* bismuth orthoborate in No. 14: r²SCAN cell volume per atom 13 Å^3/atom; vs expt.: volume 13.07 Å³/atom (diffraction)
* Pt7Au in No. 225: r²SCAN cell volume per atom 16 Å^3/atom
* Ba7Sr8PrO16 in R-3m, (10-17) surface: r²SCAN surface energy γ 0.6 J m-2
* Sr3CdO in No. 221, (211) surface plane: r²SCAN surface energy γ 0.6 J m-2
* Rh4Pt5 in No. 139, (110) surface plane: r²SCAN surface energy γ 2.2 J m-2
* Sc2Ir5B3 in No. 127, (111) surface plane: r²SCAN (remark: perhaps lowered by a distortion) surface energy γ 1.9 J m-2
* KSn3As3 in Pnma: r2SCAN+rVV10 G 17 GPa, Young modulus 41 GPa
* Hf3Ir in I-42m: r²SCAN B0 142 GPa
* Ta5Ru in C2/m: r²SCAN magnetic moment 0.0 μB per atom
* Ba2AlGe2 in C2/m, (001) surface: GGA-PBEsol work function φ 1.8 eV
* MnCo5Al4 in No. 123: r²SCAN G 123 GPa, Young modulus 301 GPa
* wurtzite magnesium selenide in No. 186: r²SCAN calculated density 3.26 g/cm3, ΔE vs. competing phases -728 meV atom⁻¹, cohesive energy Ec 3.59 eV per atom; vs expt.: MgSe (phase not stated): cohesive energy 3.43 eV per atom (heats of formation); MgSe (rock salt, Fm-3m): density 4.21 g/cm³
* CaSn2P2 in No. 194, calcium vacancy (VCa): the study of a defect in DD-RSH-CAM (with r2SCAN+rVV10's lattice and size correction) deepest defect level from the nearest band edge (DD-RSH-CAM) 0.17 eV
* Bi6WO12 in No. 148: r2SCAN+rVV10 electron density-of-states effective mass 2.67 m0, m*_DOS,h 2.35 m0, closest approach in energy of the next band to the lowest conduction band in the vicinity of the CBM 0.19 eV, minimum directional electron effective mass 1.08 m0, largest principal value of the conduction-band effective mass tensor 1.21 m0, absolute CBM offset between spin channels 0.00 eV
* Ba2Sn in No. 62: HSE calculated bandgap 0.4 eV
* AgCd2InS4 in No. 31: r²SCAN ε_inf 5.84, lowest zone-center optical phonon frequency 34 1/cm, maximum zone-center phonon frequency with LO-TO splitting 335 1/cm
* ThAlGe in No. 63: r²SCAN calculated density 8.25 g/cm3, ΔE vs. competing phases 4 meV atom⁻¹, cohesive energy Ec 5.08 eV per atom, Fermi-level density of states 0.37 per eV per atom
* Hg4BeTe5 in No. 82: r2SCAN+rVV10 cell volume per atom 32 Å^3/atom
* antifluorite beryllium carbide, (111) surface plane: band alignment in G0W0 (on r2SCAN's bands) ionization energy (G0W0) 4.29 eV, one-shot GW electron affinity at the most stable facet 2.08 eV
* Ca3InP3 in No. 62: r²SCAN E_form -1.2 eV per atom
* Cu3SbTe4 in No. 121: r²SCAN magnetic moment 0.0 μB per atom
* AgPdO2 in No. 47: r²SCAN cell volume per atom 14 Å^3/atom
* TiCu2 in No. 63, (001) surface plane: r²SCAN surface energy γ 1.8 J m-2
* nickel orthosilicate spinel, gap: HSE06, wavelength: 589, thickness: 500: r2SCAN+U with independent particles and HSE06's gap, at 589 nm refractive index at 589 nm (for photon energies below the direct gap) 1.92, Δn at 589 nm (for hν < direct Eg) 0.005
* Ba5La3Ga4O16 in No. 1: r2SCAN+rVV10 cell volume per atom 16 Å^3/atom
* Ba4Al3Si5 in No. 187: r2SCAN+rVV10 G 39 GPa, Young modulus 93 GPa
* Sr2AlO3Br in No. 129: HSE calculated smallest direct band-gap energy Eg,dir 5.78 eV, bandgap calculated with spin–orbit coupling (SOC) 5.18 eV
* Lu3Fe2Ge7 in No. 65: r²SCAN largest local moment 1.37 Bohr magnetons, saturation magnetization 0.00 T, absolute value of the spin polarization at EF 0.00 %, magnetic energy difference ΔE = E_other − EFM (lowest-energy other order) -25 meV per magnetic atom
* CaGd2Te4 in No. 10: r²SCAN magnetic moment 0.0 μB per atom
* Gd3In5O12 in No. 230: r²SCAN calculated density 7.33 g/cm3, ΔE vs. competing phases 82 meV atom⁻¹, cohesive energy Ec 5.38 eV per atom
* Hf2GeSb3 in No. 115: r²SCAN cell volume per atom 22 Å^3/atom
* In3GaO6 in Ia-3: G0W0 with spin-orbit coupling calculated bandgap 3.1 eV